Compound; Symmetry; System; Method; Remark; Result; observed
orthorhombic CuPH4; Cmmm; -; rev-vdW-DF2; -; density of states at the Fermi level 0.142 states/eV per atom; -
wurtzite GaN; P63mc; -1.2% uniaxial strain along [1-100]; DFT-PBEsol; -; calculated smallest direct gap 1.870 eV; unstrained GaN (wurtzite, P63mc): band gap = 3.51 eV (2 K)
monoclinic Ba5V2SbO10; Cm; -; PBE+U; -; net magnetic moment 0.17 μB/atom; -
orthorhombic Pb2SnTiO6; Amm2; -; DFT-PBEsol; -; formation energy -1.91 eV/atom; -
Sn3STe2; I4/mmm; on the lattice of Ge3STe2; DFT-PBE; -; density of states within about 0.2 eV of the Fermi level 0.184 states/eV per atom; -
Ga6P2As3Sb; Cm; -; DFT-PBEsol; -; volume 22.7 Å³/atom; -
hexagonal silicon carbide (SiC); P63mc; -1% biaxial strain in the (0001) plane; PET-OMat-S (machine-learned potential); -; volume 10.3 Å³/atom; unstrained SiC (R3m): volume = 10.34 Å³/atom (diffraction)
Al2AsSb; P3m1; -3% biaxial strain in the (0001) plane, other dimensions held; PW91; -; calculated smallest direct gap 0.543 eV; -
monoclinic Na2CdSnSe4; C2/m; -; DFT-PBEsol; -; "lattice constant a 14.05 Å; lattice constant b 3.971 Å; lattice constant c 6.911 Å; density 5.186 g/cm³; mean distance to the nearest neighbour 2.776 Å; β of the conventional cell 99.91 °"; -
trigonal Si2SbAsTe5; P3m1; P3m1 order with 30% unlike pairs; rev-vdW-DF2; -; energy relative to the P3m1 order with 20% unlike pairs -2.221 meV/atom; -
monoclinic NbPtSe4; P2/m; -; PBE+D3(BJ); -; "shortest distance from Nb to its first shell of neighbours 2.567 Å; longest distance from Nb to its first shell of neighbours 2.612 Å"; -
tetragonal NaLaPI; P4/mmm; -; DFT-PBE; -; mean electron effective mass 0.18 m_e; -
cubic Sr2TiGeO6; Fm-3m; -; DFT-PBEsol; doubtful; mean electron effective mass 1.45 m_e; -
trigonal zirconium diselenide (ZrSe2); P-3m1; at 3 GPa; r²SCAN+D3(BJ); -; volume 23.7 Å³/atom; -
La4Y2O9; C2/m; -2.25% biaxial strain in the (001) plane, other dimensions held; PET-OMat-S (machine-learned potential); -; "energy relative to the unstrained cell 15.03 meV/atom; mean in-plane stress, positive in tension -7.202 GPa"; -
monoclinic ZrGeSi2O8; C2/m; -; GLLB-SC; -; hole mass (harmonic mean over directions) 1.848 m_e; -
HfGeO4; Pmn21; at 20 GPa; PET-OMat-S (machine-learned potential); -; volume 10.4 Å³/atom; HfGeO4 (I41/a) at ambient pressure: volume = 10.34 Å³/atom (diffraction)
face-centered cubic cobalt; -; -; SCAN; -; "density of states within about 0.2 eV of the Fermi level 0.593 states/eV per atom; mean Fermi velocity 5.474 10⁵ m/s; spin polarisation near the Fermi level -56.94 %; largest spin moment on one atom 1.850 μB"; Co (cubic close-packed (fcc), nanocrystalline, Fm-3m): ordered moment = 1.8 μB (film, 21.6 nm, for Co, 300 K, SQUID magnetometry)
V2WHf2C5; R-3m; -; r²SCAN+rVV10; -; density of states within about 0.2 eV of the Fermi level 0.301 states/eV per atom; -
orthorhombic Cr3B4; Immm; +3% biaxial strain in the (100) plane; PET-MAD-S 1.6 (machine-learned potential); -; volume 8.2 Å³/atom; unstrained Cr3B4 (Immm): volume = 8.20 Å³/atom (diffraction)
orthorhombic Hg4SeTe2S; Aem2; -; DFT-PBEsol; -; "lattice constant a 8.876 Å; lattice constant b 8.851 Å; lattice constant c 12.52 Å; density 7.895 g/cm³; mean distance to the nearest neighbour 2.648 Å; shortest distance from Te to its first shell of neighbours 2.806 Å"; -
GeSi3O8; Cmmm; -1.6% biaxial strain in the (001) plane; rigid-ion Morse (force field); -; "energy relative to the unstrained cell 6.310 meV/atom; mean in-plane stress, positive in tension -7.631 GPa"; -
orthorhombic NaZnHBr2; Pmmm; at 5 GPa; vdW-DF; -; calculated smallest direct gap 2.511 eV; -
rhombohedral Li4Ni3AlO8; R-3m; -; PBE+U; -; net magnetic moment 0.19 μB/atom; -